DFT results

At the HSE06@PBE level, Hf3ZrO8 (hafnium zirconium oxide) (P1) (shear strain of +3% between the [010] and [001] directions) shows a calculated lowest direct band-gap energy E_dir of 5.890 eV. At the HSE03 level, SbAlSe2Te (R3m) shows a calculated lowest direct band-gap energy E_dir of 0.470 eV. At the HSE06 hybrid DFT level, Si5Ge3 (P-43m) shows a calculated lowest direct band-gap energy E_dir of 1.062 eV. At the GGA-PBE level, In2Ga3AlAs6 (indium gallium aluminum arsenide) (P3m1) (biaxial ε_∥ = +1%, (0001) plane) (remark: doubtful: the gap is so narrow that the bands may be crossed or inverted) shows a calculated lowest direct band-gap energy E_dir of 0.053 eV. According to r2SCAN meta-GGA, perovskite-type rubidium niobate (Amm2) (+1.2% uniaxial deformation along [001]) has a calculated lowest direct band-gap energy E_dir of 3.549 eV. According to HSE06 hybrid DFT, Al2YN3 (aluminum yttrium nitride) (Immm) has a calculated lowest direct band-gap energy E_dir of 3.081 eV. According to HSE06@PBE, ZrSnS2Se2 (P3m1) has a calculated lowest direct band-gap energy E_dir of 2.058 eV. According to PBE0, HgCdSe2 (mercury cadmium selenide) (P3m1) (keeping the HgZnSe2 lattice) has a calculated lowest direct band-gap energy E_dir of 1.527 eV. At the r2SCAN0 level, NaLaZr2O6 (sodium lanthanum zirconium oxide) (P4/mmm) shows a calculated lowest direct band-gap energy E_dir of 6.074 eV. At the HSE06@PBE level, sinoite (disilicon dinitride oxide) (+0.5% uniaxial deformation along [001]) shows a calculated lowest direct band-gap energy E_dir of 6.362 eV. According to PBE0, GaSbTe3 (Cc) has a calculated lowest direct band-gap energy E_dir of 1.755 eV. At the GGA-PBEsol level, Li2SrSiO4 (P3121) shows a calculated lowest direct band-gap energy E_dir of 4.907 eV. At the r2SCAN meta-GGA level, zinc-blende ZnS shows a calculated lowest direct band-gap energy E_dir of 2.499 eV. As measured, ZnS (F-43m) has a band gap of 3.67 eV (zinc-blende, 298 K, direct, optical absorption). At the GGA-PBE level, Ba2ZrSnO6 (barium zirconium tin oxide) (P4/mmm) shows a calculated lowest direct band-gap energy E_dir of 2.608 eV. Experimentally, BaZr0.5Sn0.5O3 (alloy, Pm-3m) has a band gap of 4.2 eV (UV-vis diffuse reflectance at room temperature). According to PBE0, Pb2SnTi3O9 (lead tin titanium oxide) (P4/mmm) has a calculated lowest direct band-gap energy E_dir of 3.124 eV. At the GW (G0W0@PBE) level, Ga2AlP3 (gallium aluminum phosphide) (I-4m2) shows a calculated lowest direct band-gap energy E_dir of 2.477 eV. According to PBE0@PBE, Cs4SnS4 (P-43m) has a calculated lowest direct band-gap energy E_dir of 4.230 eV. According to GLLB-SC, defect chalcopyrite CdGa2Te4 (I-4) (-1.5% uniaxial strain along [001]) has a calculated lowest direct band-gap energy E_dir of 1.784 eV. At the DFT-LDA level, Bi2Te2Se (R-3m) (biaxial ε_∥ = -4.5%, (0001) plane) shows a calculated lowest direct band-gap energy E_dir of 0.419 eV. Measurements on unstrained Bi2Te2Se (kawazulite, rhombohedral tetradymite-type, R-3m) find a band gap of 0.3 eV (single crystal, 295 K, infrared reflectance with Kramers-Kronig analysis). According to HSEsol, BaSrTiPbO6 (Pmm2) has a calculated lowest direct band-gap energy E_dir of 3.153 eV. According to GW (G0W0@LDA), HfSiO4 (hafnium silicate) (F-43m) (biaxial ε_∥ = -1%, (001) plane) has a calculated lowest direct band-gap energy E_dir of 7.306 eV. At the GGA-PBE level, Hf3Si3N8 (Imm2) shows a calculated lowest direct band-gap energy E_dir of 2.106 eV. According to GLLB-SC, GeSi2O6 (C2) (-2.4% [001] uniaxial strain, lateral dimensions fixed) has a calculated lowest direct band-gap energy E_dir of 8.041 eV. At the PBE0@PBE level, Cd5S4Se (Cm) (+2% biaxial strain in the (010) plane) shows a calculated lowest direct band-gap energy E_dir of 2.259 eV.